[optPBE-vdW] ZrAuAgZn in Imm2: volume = 18.2 Å³/atom
[DFT (PBEsol)] Bi₂S₂Se in Immm: volume = 29.4 Å³/atom
[hybrid DFT (HSE06)] Cs₂SeF₂Cl₄ in I4/mmm: volume = 30.5 Å³/atom
[DFT (PBEsol)] CdHg₄Se₃Te₂ in Cm: volume = 30.9 Å³/atom
[hybrid DFT (HSE06)] BaCuAs₂ in Cmcm: volume = 22.9 Å³/atom
[DFT (PBEsol)] WTiGe2 in P-6m2: volume = 15.5 Å³/atom
[DFT (PBEsol)] NaGeSb in P6₃mc, +2% biaxial strain in the (0001) plane: volume = 28.0 Å³/atom
[DFT (r2SCAN)] MgSc₂HfN₄ in P2/m, +2% uniaxial strain along [100]: volume = 11.4 Å³/atom
[DFT (PBEsol)] CaZnC₂N₄ in R3̄m, 1 + 1 superlattice: volume = 12.3 Å³/atom
[DFT (PBEsol)] ZnP₂ in Pna2₁: volume = 19.3 Å³/atom [observed: ZnP2 (P41212): volume 19.99 Å³/atom (diffraction)]
[hybrid DFT (HSE06)] Nb₅Ru in P4/mmm, +0.8% uniaxial strain along [100]: volume = 17.0 Å³/atom
[DFT (r2SCAN)] Sc₄PAsBi₂ in P2/m: volume = 23.1 Å³/atom
[hybrid DFT (HSE06)] ScPtCo2 in P4/mmm, at 10 GPa: volume = 13.7 Å³/atom
[PET-OMat-S (machine-learned potential)] In₂GaN₃ in P3m1: volume = 14.7 Å³/atom
[hybrid DFT (HSE06)] Li3NbO4 in I4/mmm, at 3 GPa: volume = 8.6 Å³/atom [observed: Li3NbO4 (C2/m) at ambient pressure: volume 9.39 Å³/atom (20 K, diffraction)]
[DFT (r2SCAN)] LiFeSeS in I2₁2₁2₁ (remark: not the ground state; doubtful): volume = 19.3 Å³/atom
[PET-OMat-S (machine-learned potential)] Al2GaP3 in P3m1: volume = 20.9 Å³/atom
[PET-MAD-S 1.6+D3(BJ) (machine-learned potential)] ScBiSb2Se2Te4 in Pm, +1% biaxial strain in the (010) plane: volume = 31.1 Å³/atom
[PET-MAD-S 1.6 (machine-learned potential)] TiNb₄ in Fmmm: volume = 18.0 Å³/atom
[MEAM (force field)] 4H-SiC, -1.5% biaxial strain in the (11-20) plane: volume = 10.1 Å³/atom [observed: unstrained SiC (24-layer polytype, R3m): volume 10.37 Å³/atom (diffraction)]
[DFT (PBEsol)] KAuH3 in I4/mmm: volume = 13.5 Å³/atom
[r2SCAN+D3(BJ)] CdI2-type SiS₂, +1.5% uniaxial strain along [11-20]: volume = 18.2 Å³/atom [observed: unstrained SiS2 (I-42d): volume 21.34 Å³/atom (diffraction)]
[hybrid DFT (HSE06)] InGaBi2 in P3m1: volume = 35.2 Å³/atom
[DFT (PBEsol)] NiCu3Ag2 in P-3m1: volume = 13.1 Å³/atom
[DFT (PBEsol)] BaCuO₄ in P1̄: volume = 14.1 Å³/atom
[DFT (PBEsol)] Sr2Se3 in I41md: volume = 27.0 Å³/atom
[hybrid DFT (HSE06)] BaCu₄As₂ in Cmmm, -1.2% biaxial strain in the (100) plane: volume = 18.5 Å³/atom [observed: unstrained BaCu4As2 (R-3m): volume 18.09 Å³/atom (diffraction)]
[hybrid DFT (HSE06)] Sc₃Se₂S in Immm, +2% uniaxial strain along [001]: volume = 19.5 Å³/atom
[DFT (PBEsol)] Sb₃AlNAs₃ in Cm: volume = 24.0 Å³/atom
[MS1] La₂GaAl₂Ge in P6̄m2: volume = 23.8 Å³/atom
[SevenNet-l3i5 (machine-learned potential)] Mg₃CdO₄ in P4/mmm: volume = 10.9 Å³/atom
[DFT-LDA] PbO₂ in Pnnm: volume = 13.7 Å³/atom [observed: PbO2 (P42/mnm): volume 13.88 Å³/atom (diffraction)]